CdCaSrSb₂ (Cmc2₁) by HSE => formation energy -0.97 eV per atom
KNO2 (P21/c) by r²SCAN => formation energy -0.98 eV per atom; vs lab value: KNO2 (monoclinic, Cm): formation enthalpy = -370.2 kJ/mol (298 K)
BeNaAs (P6̄m2) by r²SCAN+rVV10 => formation energy -0.50 eV per atom
Bi₂LiSbO₆ (R3) by GGA-PBEsol => electronic permittivity 5.63, lowest optical vibration at Γ 80 cm⁻¹, highest vibration at Γ, with the longitudinal shift 630 cm⁻¹, mean frequency of the polar vibrations 122 cm⁻¹
Hg₄Mg (Im3̄m) by GGA-PBEsol => volume 26.7 Å³ per atom
HgY₄Te₃ (Pm3̄m) by r²SCAN+rVV10 => width of the hyperbolic range of photon energy 0.00 eV, chroma C* 9, lightness L* 58, redness a* 8, yellowness b* -2, least plasma energy over polarisations 2.89 eV
GaZrRh₂ (Fm3̄m) by r²SCAN => magnetic moment 0.00 μB per atom
Sr2YSbO6 (P21/c) by HSE => calculated band gap 5.78 eV
Tl3BiF6 (P-6) by r²SCAN => magnetic moment 0.00 μB per atom
HgNi (Pm3̄m) by linear response in PBEsol => electron-phonon coupling λ 0.20
Cd₂PI (Pna2₁) by the Wannier-Mott model (on r²SCAN's masses and permittivity) => radius of the exciton by the Wannier-Mott model 26.9 Å, binding energy of the exciton by the Wannier-Mott model 0.044 eV
K₂ZnN₁₂ (P4̄) by HSE => calculated band gap 5.31 eV
MnCl₃ (P3₁) by r²SCAN+rVV10 => formation energy -1.37 eV per atom
BiK (P4/mmm) by r²SCAN+rVV10 => magnetic moment 0.00 μB per atom
GeO₂ (P3̄1m) by r²SCAN => magnetic moment 0.00 μB per atom
ZrNCl (P4/nmm) by r²SCAN => calculated band gap 2.67 eV; vs lab value: ZrNCl (R-3m): band gap = 3.0 eV
La3AlO (Pm-3m) by r²SCAN+rVV10 => calculated band gap 0.00 eV
TiO₄Se (P2₁/c) by HSE => static dielectric constant 11.4
Ga₂GeS (I4̄2d) by r²SCAN (remark: without LO-TO splitting) => highest zone-center phonon 299 cm⁻¹
ScTaC2 (R-3m) by r²SCAN => density 8.87 g/cm³, energy above competing phases -38 meV/atom, cohesive energy 7.63 eV/atom, states at Fermi level 0.12 per eV per atom
Ni₃Mg₂Si (R3̄m) by r²SCAN => density 5.41 g/cm³, energy above competing phases -35 meV/atom, cohesive energy 4.12 eV/atom, states at Fermi level 0.37 per eV per atom
LiPt2Zn (I4/mmm) by phonons alone in r²SCAN, at 300 K => mean free path of electrons at 300 K in r2SCAN 23.1 nm
ThOCN₂ (Cmcm) by r²SCAN => formation energy -1.69 eV per atom
Zn₁₇Pb₃S₁₇ (P3m1), wavelength: 555, thickness: 200 by r²SCAN, for the best-conducting or the mean polarisation (remark: above a zero of ε1 at 0.92 eV that is too damped to count) => energy of the lowest plasmon for the best-conducting or the mean polarisation 16.71 eV